Calculated properties

Calculations on BaO6SnW (space group #149) with HSE (remark: without LO-TO splitting) yield a top optical phonon of 801 cm⁻¹. Calculations on ordered TiRh2Si0.5Ge0.5 (space group #65) with GGA-PBEsol yield a volume of 13.6 Å³ per atom. Calculations on TaNi5 (space group P-62m) (-4.5% uniaxial strain along [0001], other dimensions held) with MACE-MPA-0 (machine-learned potential) (remark: without LO-TO splitting) yield a top optical phonon of 318 cm⁻¹. Calculations on ordered Al0.75In0.25As (space group #215) with r²SCAN yield a lowest optical phonon at the zone centre (negative if imaginary) of 76.00 cm⁻¹, a mean electronic relative permittivity of 8.995, a long-wavelength refractive index (mean over directions) of 2.999 and a birefringence (extraordinary less ordinary index) of 0.000. With r²SCAN, we obtain for AuPtTi6 (space group #200) (on the lattice of Ti6PtIn) a mean distance to the nearest neighbour of 2.608 Å and a mean distance from the Au site to its 12 nearest neighbours of 2.871 Å. Calculations on ordered Cd0.5Zn0.5S0.25Te0.75 (space group #38) with LDA (remark: doubtful: it includes the strain energy of another functional's geometry) yield an energy of formation of -0.41 eV per atom. With HLE17, we obtain for Bi2CoO6 (space group #162) (+1.6% uniaxial strain along [0001]) a calculated band gap of 0.00 eV. Calculations on Ga2AlP2Sb (space group I-4m2) with GGA-PBEsol yield a mean electron mass of 0.10 electron masses. With LDA+U, we obtain for BNbO4 (space group #82) (remark: doubtful) a hole mass (harmonic mean over directions) of 1.954 m_e. With HISS, we obtain for AuCa2Co3 (space group #166) (+1% biaxial strain in the (10-10) plane) a net moment of 0.83 μB per atom. With rVV10, we obtain for ordered SnHgS0.5TeSe0.5 (space group #6) (remark: without LO-TO splitting) a top optical phonon of 178 cm⁻¹. With sX-LDA, we obtain for ordered Ba0.5Sr0.5Te (space group #123) a calculated smallest direct gap of 2.017 eV. With r²SCAN+D3(BJ), we obtain for ScGe2 (space group Cmcm) (+2% biaxial strain in the (001) plane) a density of states within about 0.2 eV of the Fermi level of 0.396 states/eV per atom, an energy relative to the unstrained cell of 7.104 meV/atom and a mean in-plane stress, positive in tension of 3.041 GPa. Experimentally, O3SiSr (C2/c) has a volume of 14.87 Å³/atom (293 K, diffraction). Calculations on O3SiSr (space group #148) with r²SCAN yield a volume of 11.6 Å³ per atom. With r²SCAN, we obtain for C2HfMo (space group #160) a calculated band gap of 0.00 eV. Calculations on RuTa3 (space group #71) with HSE (remark: doubtful: it includes the strain energy of another functional's geometry) yield an energy of formation of -0.36 eV per atom. Calculations on Al2CuPt (space group #67) with PET-MAD-S 1.6 (machine-learned potential) yield an energy of formation of -0.66 eV per atom. Calculations on Pb7S5Se2 (space group #160) with GGA-PBEsol yield a calculated smallest direct gap of 1.576 eV. In the lab, NiB (Cmcm) shows a volume of 8.02 Å³/atom (diffraction). Calculations on NiB (space group I41/amd) with PET-OMAD-S (machine-learned potential) yield a volume of 7.9 Å³ per atom. Calculations on ordered Mg0.25Cd0.5Hg0.25Se0.25Te0.75 (space group #8) with AM05 yield a hole mass (harmonic mean over directions) of 0.184 m_e and an energy of mixing from MgCd3SeTe3 and MgHg3SeTe3 in the Cm structure of -0.543 meV/atom. Calculations on Na2SbScSe4 (space group #10) with GGA-PBEsol (remark: doubtful) yield a hole mass (harmonic mean over directions) of 0.327 m_e. With RPA@r²SCAN, we obtain for Al3TaTi2 (space group #65) an energy of formation of -0.36 eV per atom. With optB88-vdW, we obtain for Ag2LiNbS3Se (space group #8) an energy of formation of -0.76 eV per atom. With r²SCAN, we obtain for NNi8 (space group #225) a calculated band gap of 0.00 eV. Calculations on ordered Ga0.5Al0.5P (space group #160) (+0.75% biaxial strain in the (0001) plane) with r²SCAN (remark: without LO-TO splitting) yield a top optical phonon of 436 cm⁻¹. Calculations on Cl4In2RbTl (space group #10) with LDA yield a shear modulus (Hill average) of 7.98 GPa, a Young's modulus (Hill average) of 21.75 GPa, a Poisson's ratio (Hill average) of 0.364, a longitudinal speed of sound in a polycrystal of 2.876 km/s and a transverse speed of sound in a polycrystal of 1.330 km/s. Calculations on Nb3MoO6 (space group R3) with r²SCAN+D3(BJ) yield a density of states within about 0.2 eV of the Fermi level of 0.643 states/eV per atom. Calculations on K2O2Zn (space group #139) with r²SCAN yield a mean lattice thermal conductivity at 300 K of 3.711 W/(m K), a lattice thermal conductivity across the c axis at 300 K of 3.197 W/(m K), a lattice thermal conductivity along the c axis at 300 K of 4.738 W/(m K) and a mean lattice thermal conductivity at 300 K with a single isotope of each element of 3.764 W/(m K). Calculations on Co2FeNNi (space group #123) with SevenNet-0 (machine-learned potential) yield a bulk modulus of 227 GPa. Calculations on TiCoAl (space group I4mm) (-1% uniaxial strain along [001]) with r²SCAN yield a density of states within about 0.2 eV of the Fermi level of 0.932 states/eV per atom, a mean Fermi velocity of 2.186 10⁵ m/s, a Drude plasma energy (mean over directions) of 3.363 eV, a Drude plasma energy (in the basal plane) of 3.262 eV, a Drude plasma energy (along c) of 3.556 eV and a resistivity times mean free path, ρλ (mean over directions) of 12.90 10⁻¹⁶ Ω m². Calculations on FeMoV2 (space group #225) with r²SCAN (remark: doubtful) yield a mean Fermi velocity of 2.712 10⁵ m/s. Calculations on S2Se2SnTi (space group #156) (at 4 GPa) with rVV10 yield a lowest optical phonon at the zone centre (negative if imaginary) of 22.93 cm⁻¹.